Simulation summary

Hf12Al4C7 [No. 164]
functional: r2SCAN
bulk modulus: 163 GPa

Ti7N8 [No. 65]
functional: r2SCAN
shear modulus of elasticity: 179 GPa
modulus of elasticity: 439 GPa

orthorhombic LaInO3
functional: r2SCAN
clamped-ion dielectric permittivity ε(∞): 4.48
wavenumber of the lowest optical phonon at the Γ point: 75 cm⁻¹
maximum zone-center phonon frequency with LO-TO splitting: 611 cm⁻¹

BaPb7Zr7TcO24 [No. 146]
functional: r2SCAN
V/N: 14 Å³/atom

SrSi [No. 14]
functional: r2SCAN
formation enthalpy: -0.5 eV atom⁻¹
experiment: SrSi (Cmcm): formation enthalpy = -103.4 kJ/mol (powder, 298 K, Knudsen effusion mass spectrometry and weight loss)

Li4Zn2AlSbS8 [No. 5]
functional: r²SCAN+rVV10
crystallographic density Dx: 2.87 g/cm³
atomization energy per atom: 3.62 eV atom⁻¹

Ti3Au3C2 [No. 166]
functional: r2SCAN
formation enthalpy: -0.7 eV atom⁻¹

CsPd3GeSi [No. 187]
functional: r2SCAN
bulk modulus: 84 GPa

CsSiF5 [No. 5]
functional: r²SCAN+rVV10
formation enthalpy: -3.4 eV atom⁻¹

HfGe2 [No. 180]
functional: r²SCAN+rVV10
crystallographic density Dx: 10.30 g/cm³
energy relative to the most stable decomposition products: 60 meV/atom
atomization energy per atom: 5.39 eV atom⁻¹
density of states at the Fermi level: 0.33 per eV per atom

CuSi2P3 (010) [No. 9], slab: large
functional: the study of adsorption in HSE06+D4 (starting from r²SCAN's structures)
CO adsorption energy (HSE06+D4): -0.72 eV

W2RuN (10-11) [No. 194]
functional: r2SCAN
electron work function: 4.6 eV

Na2CdSiSe4 [Pc]
functional: r2SCAN
crystallographic density Dx: 3.68 g/cm³
energy relative to the most stable decomposition products: 28 meV/atom
atomization energy per atom: 3.18 eV atom⁻¹

HoAgTi2O6 [No. 6]
functional: r2SCAN
V/N: 11 Å³/atom

BaScThZrN4 [P2/m]
functional: r2SCAN
crystallographic density Dx: 7.57 g/cm³
atomization energy per atom: 6.19 eV atom⁻¹
density of states at the Fermi level: 0.27 per eV per atom

Ag7Au2 [P-31m], (0001) surface
functional: r2SCAN
surface energy γ: 0.9 J/m2

ZnMn3Al8O16 [No. 115]
functional: r²SCAN+U
V/N: 10 Å³/atom

CrSiTeO8 [No. 14]
functional: r²SCAN+rVV10
bulk modulus: 32 GPa

RhTi23O48 [No. 8]
functional: r²SCAN+U
crystallographic density Dx: 3.80 g/cm³

Hf5Pt2Cu3In3Sn2 [No. 8], neutral Cu vacancy
functional: r²SCAN+rVV10
change in net magnetic moment per vacancy: 0.00 μ_B

In2Ti6N7 [No. 164], neutral Ti vacancy
functional: r2SCAN
change in net magnetic moment per vacancy: 0.00 μ_B

ilmenite-type MgSnO3 [No. 148]
functional: a fit to the RPA's screening (on r²SCAN's bands)
screening parameter: 1.44 Å⁻¹

Y2Mg2Si2Te [No. 194]
functional: r²SCAN+rVV10
shear modulus of elasticity: 46 GPa
modulus of elasticity: 112 GPa

La3O3(O2)2 [No. 12]
functional: r2SCAN
bulk modulus: 58 GPa